According to DFT-PBE, a neutral Li interstitial in In2GaSb3 (P3m1) (24-atom cell) has a density of states within about 0.4 eV of the Fermi level of 0.138 states/eV per atom. According to DFT (r2SCAN), N substituting for C (NC) (site 2 of 2) in 4H-silicon carbide (substituted fraction x = 1/16) has a calculated widest gap near the Fermi level of 1.798 eV and a calculated gap between filled and empty levels of 0.000 eV. In experiments on undoped SiC (4H, P63mc), the band gap is 3.23 eV (approximate). At the PBE+rVV10L level, a WC-type niobium nitride(11-20) slab (P-6m2, no. 187) (8.8 Å thick layer) shows a density of states within about 0.2 eV of the Fermi level of 0.545 states/eV per atom. At the optB88-vdW level, a neutral O vacancy defect (VO) (3-fold site) in titanium dioxide (TiO2) (Pnma, no. 62) (24-atom supercell, O-rich conditions) (remark: doubtful: it includes the strain energy of another functional's geometry) shows a defect formation energy of 5.42 eV. At the PBEsol+D3 level, a sheet of In4Te2SeS (Cm) (1 layer) (remark: doubtful) shows an ionization potential of 5.27 eV. According to DFT (LDA), HgZnCdMgTe4 (Aem2, no. 39) (remark: doubtful: it includes the strain energy of another functional's geometry) has an energy of formation of -0.40 eV per atom. At the DFT (LDA) level, an Al4Ni(001) slab (I4/m, no. 87) (9.7 Å thick layer) shows a density of states within about 0.2 eV of the Fermi level of 0.326 states/eV per atom. At the DFT (LDA) level, Ga substituting for C (GaC) in PdCs2C2 (P-3m1, no. 164) (substituted fraction x = 1/12) shows a substitution energy of 2.64 eV. According to HSE06@PBE, gallium phosphide (GaP) (I-4m2, no. 119) (at a (001) biaxial strain of +2.4%) has a calculated widest gap near the Fermi level of 2.007 eV and a calculated gap between filled and empty levels of 2.007 eV. Experiment gives unstrained GaP (F-43m) a band gap of 2.24 eV (300 K). At the DFT (LDA) level, Au (Fm-3m) shows a density of states within about 0.4 eV of the Fermi level of 0.309 states/eV per atom, a Drude plasma energy (mean over directions) of 9.060 eV and a resistivity times mean free path, ρλ (mean over directions) of 8.387 10⁻¹⁶ Ω m². Experimentally, it has a plasma energy of 8.89 eV (Drude fit to optical data). According to DFT (LDA), a Co2BeSi(110) slab (Fm-3m, no. 225) (7.5 Å thick layer) has a calculated band gap of 0.00 eV. According to MACE-MPA-0 (machine-learned potential), Al2GaIn2Sb5 (Imm2, no. 44) has a shear modulus (Hill average) of 21.60 GPa, a Young's modulus (Hill average) of 56.06 GPa, a Poisson's ratio (Hill average) of 0.298 and a Vickers hardness (empirical estimate) of 3.261 GPa. At the LDA+U level, a sheet of CuSnO2 (P4mm) (1 layer) (remark: doubtful) shows a work function of 5.67 eV. According to DFT-PBE, AlCu (P63/mmc) has a density of states within about 0.4 eV of the Fermi level of 0.228 states/eV per atom. According to DFT-PBE, wurtzite ZnS (P63mc) has a volume of 20.2 Å³ per atom. Experimentally, it has a volume of 19.81 Å³/atom (diffraction). According to BLYP, neutral interstitial N (N_i) in nickel nitride (Ni3N) (P6_322, no. 182) (calculated in a cell of 24 atoms) has a density of states within about 0.4 eV of the Fermi level of 0.621 states/eV per atom. According to DFT-PBE, a Heusler InAu2Lu(110) slab (7.4 Å thick layer) has a work function of 4.05 eV. At the TPSS level, SnGeSi (P3m1, no. 156) shows a density of states within about 0.4 eV of the Fermi level of 0.046 states/eV per atom. According to DFT (r2SCAN), a neutral Zn vacancy defect (VZn) in ZnMgO2 (R-3m, no. 166) (calculated in a cell of 28 atoms) has a net spin moment of the cell of 2 μB and a largest spin moment on one atom of 0.152 μB. According to WC, a SnSiO4(010) slab (Cmmm, no. 65) (12.9 Å thick layer) has a calculated smallest direct gap of 1.226 eV. According to DFT-PBEsol, a Sn3C2Ge(11-20) slab (P3m1, no. 156) (3.8 Å thick layer) has an ionization potential of 4.70 eV. At the DFT-PBEsol level, a chalcopyrite zinc silicon phosphide(110) slab (5.7 Å thick layer) shows a calculated band gap of 0.21 eV. Measurements on bulk ZnSiP2 (chalcopyrite, I-42d) find a band gap of 2.1 eV. At the HSE06@PBE level, the (110) surface of thortveitite-type In2Ge2O7 (C2/m) (10.6 Å film) shows an electron affinity of 5.66 eV. At the rSCAN level, a FeMn(110) slab (Pm-3m, no. 221) (5.9 Å thick layer) (remark: doubtful) shows a work function of 4.85 eV. At the HSE06@PBE level, stannous fluoride (SnF2) (Fm-3m, no. 225) shows a calculated smallest direct gap of 4.496 eV. At the SevenNet-0+D3(BJ) (machine-learned potential) level, α-lithium aluminate shows a volume of 8.0 Å³ per atom. Experimentally, LiAlO2 (P41212) has a volume of 10.43 Å³/atom (345 K, diffraction). According to PET-OMAD-S (machine-learned potential), an InCuAg2(100) slab (I-4m2, no. 119) (6.1 Å thick layer) has a surface energy of 1.08 J/m². At the PBE+D4 level, Ga3Tl3Se5Te (Cm, no. 8) shows a volume of 28.5 Å³ per atom. At the DFT-PBEsol level, La3Si3Sb (P-6m2, no. 187) shows a density of states within about 0.4 eV of the Fermi level of 0.510 states/eV per atom. At the DFT-PBEsol level, cadmium germanium nitride (CdGeN2) (P3m1, no. 156) shows a density of states within about 0.2 eV of the Fermi level of 0.114 states/eV per atom, a shear modulus (Hill average) of 48.67 GPa, a Young's modulus (Hill average) of 129.7 GPa, an elastic constant C11 of 174.1 GPa, an elastic constant C12 of 91.39 GPa and an elastic constant C13 of 87.52 GPa. According to HSE03, GaIn2Al2P5 (Pm, no. 6) (remark: doubtful: it includes the strain energy of another functional's geometry) has an energy of mixing from In4GaP5 and Al4GaP5 in the R3m structure of 4.353 meV/atom. At the SCAN level, a SiGe(100) slab (Ama2, no. 40) (H-passivated thin film, t = 9.8 Å) shows an ionization potential of 4.67 eV.